{"formula": "Sc2NiSi3", "sg": "Pmmn", "case": "(111) surface, no spin", "xc": "r2SCAN", "work function [eV]": 4.34}
{"formula": "Ca₅Sb₂Te₂", "sg": "Cmce, orthorhombic", "xc": "G0W0 with spin-orbit coupling", "calculated E_gap [eV]": 1.53}
{"formula": "HfLaSbO₆", "sg": "P312, trigonal", "xc": "r2SCAN", "electron self-trapping energy [eV]": 0.55, "electron polaron level depth (E_CBM − ε_pol) [eV]": 1.98}
{"formula": "CaYAlO₄ (calcium yttrium aluminate)", "sg": "I4mm, tetragonal", "xc": "r2SCAN", "ρ [g cm⁻³]": 4.67, "energy relative to the most stable decomposition products [meV/atom]": 16, "cohesive energy [eV atom⁻¹]": 6.52}
{"formula": "Ba₃P₂Se₄O₄", "sg": "P1̄, triclinic", "xc": "r²SCAN+rVV10", "ρ [g cm⁻³]": 4.84, "energy relative to the most stable decomposition products [meV/atom]": 6, "cohesive energy [eV atom⁻¹]": 5.03}
{"formula": "Rh₃Ni₂Hf₃B", "sg": "P6̄2m, hexagonal", "xc": "r2SCAN", "magnetization M [Bohr magnetons per atom]": 0.00}
{"formula": "Cu2PdTe6", "sg": "P-31m", "case": "(10-11) surface", "xc": "r²SCAN+rVV10", "work function [eV]": 4.94}
{"formula": "BiAl₂P", "sg": "I4̄2d, tetragonal", "case": "start: r²SCAN", "xc": "GW (G0W0@r²SCAN)", "calculated E_gap [eV]": 1.68}
{"formula": "γ-eucryptite (AlLiSiO₄)", "sg": "Pc, monoclinic", "xc": "r2SCAN", "remark": "no self-trapped carrier was found", "electron self-trapping energy [eV]": 0.00}
{"formula": "ZrTiAs", "sg": "I4/mmm", "case": "(110) surface", "xc": "r2SCAN", "work function [eV]": 3.69}
{"formula": "CdSb₂S₄", "sg": "C2/m, monoclinic", "xc": "r²SCAN+rVV10", "ΔHf [eV atom⁻¹]": -0.44}
{"formula": "CsCd2Cl5", "sg": "Cmcm", "xc": "r²SCAN+rVV10", "atomic volume [Å^3/atom]": 27.5}
{"formula": "AlPt₂Mg", "sg": "Fm3̄m, cubic", "case": "(331) face", "xc": "r2SCAN", "surface energy per unit area [J m-2]": 1.29}
{"formula": "VSbO4", "sg": "I41md", "case": "(101) surface", "xc": "r2SCAN", "remark": "may be polar", "surface energy per unit area [J m-2]": 0.97}
{"formula": "orthorhombic SiP", "sg": "Cmc21", "xc": "HSE06", "calculated smallest direct band-gap energy Eg,dir [eV]": 1.97, "measured": "band gap = 1.71 eV"}
{"formula": "Au2Al2Te3Se", "sg": "C2", "xc": "r²SCAN+rVV10", "ρ [g cm⁻³]": 6.71, "energy relative to the most stable decomposition products [meV/atom]": 101, "cohesive energy [eV atom⁻¹]": 3.52}
{"formula": "double perovskite NbAlCa₂O₆", "xc": "r²SCAN+rVV10", "ΔHf [eV atom⁻¹]": -3.35}
{"formula": "Co₂ThGe₂", "sg": "I4/mmm, tetragonal", "xc": "r2SCAN", "maximum local magnetic moment [μ_B]": 1.00, "saturation magnetic polarisation Js [T]": 0.25, "magnitude of the spin polarization at the Fermi level [%]": 7, "energy of the lowest non-ferromagnetic order relative to the ferromagnetic state [meV per magnetic atom]": 8}
{"formula": "Cu₃SbTe₄", "sg": "I4̄2m, tetragonal", "case": "neutral Cu vacancy defect, μ_Cu at the Cu-rich limit", "xc": "r²SCAN+rVV10", "formation energy E_f [eV]": 0.32}
{"formula": "Pd₅Ca₆", "sg": "Immm, orthorhombic", "case": "(123) face", "xc": "r2SCAN", "surface energy per unit area [J m-2]": 0.75}
{"formula": "BiNaSe₂", "sg": "R3̄m, rhombohedral", "xc": "r²SCAN+rVV10", "atomic volume [Å^3/atom]": 26.4}
{"formula": "RbCO₂N₆", "sg": "P1̄, triclinic", "xc": "r2SCAN", "magnetization M [Bohr magnetons per atom]": 0.00}
{"formula": "Ti₃Ge₂", "sg": "P4/mbm, tetragonal", "case": "(100) face", "xc": "r2SCAN", "work function [eV]": 3.80}
{"formula": "Al₆Sr₄O₁₂Se", "sg": "I4̄3m, cubic", "xc": "HSE06", "ΔHf [eV atom⁻¹]": -3.10}